According to GGA-PBEsol, Fe₂Co₃Pt₃ (space group P4̄m2) (+1.6% (001) biaxial strain) has a calculated band gap of 0.00 eV.
At the GGA-PBE level, InBaF₃ (space group Pm3̄m) (fixed LiBaF₃ cell) shows a calculated band gap of 0.00 eV.
At the AM05 level, BaCa₂Ti₃O₉ (space group Cmmm) (+1.5% (100) biaxial strain) shows a calculated band gap of 1.74 eV.
At the GGA-PBEsol level, ScGa₂AlO₆ (space group R3) shows a calculated band gap of 4.09 eV.
According to GGA-PBEsol, a sheet of AsSbSeTe2 (+6% biaxial strain in its plane) (remark: doubtful: the gap is so narrow that the bands may be crossed or inverted) has a calculated band gap of 0.14 eV.
In experiments on unstrained Sn (α, Fd-3m), the band gap is 0.0 eV (0 K). At the GGA-PBEsol level, alpha-Sn (space group Fd3̄m) (uniaxially strained by +1.6% along [001]) shows a calculated band gap of 0.00 eV.
According to LDA, ordered GaP₀.₅Sb₀.₅ (space group P4̄m2) has a calculated band gap of 0.18 eV.
According to WC, Pb₂TiSnO₆ (space group P4mm) has a calculated band gap of 1.66 eV.
As measured, In0.5Al0.5P (alloy, F-43m) has a smallest direct gap of 2.61 eV (film, 6e+17 carriers per cm³, p-type cladding layer in laser structure, photoreflectance). According to PW91, ordered In₀.₅Al₀.₅P (space group P3m1) has a calculated band gap of 1.48 eV.
Experiment gives MoTe2 (P63/mmc) a band gap of 0.85 eV (ionic gate spectroscopy). According to HSE06@PBE, hexagonal MoTe₂ has a calculated band gap of 1.09 eV.
When unstrained B6P (rhombohedral, R-3m) is measured, the band gap is 3.4 eV (298 K, indirect). At the GGA-PBE level, B₆P (space group R3̄m) (uniaxially strained by -0.5% along [0001]) shows a calculated band gap of 2.47 eV.
As measured, unstrained SnS (orthorhombic, Pnma) has a band gap of 1.09 eV (300 K). At the LDA level, SnS (space group Pnma) (+1.5% (100) biaxial strain) shows a calculated band gap of 0.78 eV.
At the WC level, GaAlBN₃ (space group P3m1) shows a calculated band gap of 2.88 eV.
At the GGA-PBE level, TiSiO₄ (space group Cmmm) (fixed GeSiO₄ cell) shows a calculated band gap of 1.04 eV.
According to GGA-PBE, ordered Hf₀.₅Ti₀.₅Ge (space group Pmma) (+1.5% (001) biaxial strain) has a calculated band gap of 0.00 eV.
According to GGA-PBE, Ta₂ZnSi (space group Pmmm) (fixed Ta₂ZnGe cell) has a calculated band gap of 0.00 eV.
According to r²SCAN, Cu₂CdHfO₄ (space group I4mm) has a calculated band gap of 0.00 eV.
According to WC, YZn₅ (space group P6/mmm) (fixed YNi₅ cell) has a calculated band gap of 0.00 eV.
At the HSE06@PBE level, BaPbSn₂O₆ (space group P4/mmm) (uniaxially strained by -1% along [110]) shows a calculated band gap of 2.41 eV.
According to PBE+D3(BJ), Ga₂AlPAs₂ (space group I4̄m2) (uniaxially strained by +0.75% along [100]) has a calculated band gap of 1.28 eV.
According to GW (G0W0@PBE), Al3GaSb2As2 (space group Cmm2) (+3.6% biaxial strain in the (001) plane) has a calculated band gap of 0.74 eV.
At the HSE06@PBE level, LiBiBr₄ (space group C2/m) shows a calculated band gap of 3.18 eV.
According to GGA-PBE, Li₂SrGa₂ (space group I4/mmm) has a calculated band gap of 0.00 eV.
Measurements on Ga0.5Al1.5O3 (alloy, R-3c) find a band gap of 7.88 eV (film, XPS energy-loss onset). According to HSE06@PBE, ordered Ga₀.₅Al₁.₅O₃ (space group R32) (R32 configuration, 38% heteroatomic pairs) has a calculated band gap of 6.42 eV.
At the vdW-DF-cx level, WNbS4 (space group P-3m1) shows a calculated band gap of 0.00 eV.
According to PBE+D3(BJ), ordered WSe₁.₂₅Te₀.₇₅ (space group P3m1) has a calculated band gap of 0.61 eV.
According to PBE0, TeSnO₄ (space group Cmmm) has a calculated band gap of 2.14 eV.
Experimentally, KTaO3 (Pm-3m) has a band gap of 3.55 eV (295 K, spectroscopic ellipsometry). At the HSE03 level, KTaO₃ (space group Pm3̄m) shows a calculated band gap of 3.25 eV.
According to GLLB-SC, Cd2SeTe (space group R3m) (-1.2% biaxial strain in the (0001) plane) has a calculated band gap of 0.66 eV.
At the TPSS level, SnTiO₂ (space group P6̄) shows a calculated band gap of 0.00 eV.
Measurements on unstrained WP (Pnma) find a band gap of 0 eV (a metal, no gap). According to AM05, MnP-type WP (+2.25% biaxial strain in (001), no Poisson relaxation) has a calculated band gap of 0.00 eV.
According to GGA-PBE, ZrCrN₂ (space group P4/mmm) (+2.25% biaxial strain in (001), no Poisson relaxation) has a calculated band gap of 0.00 eV.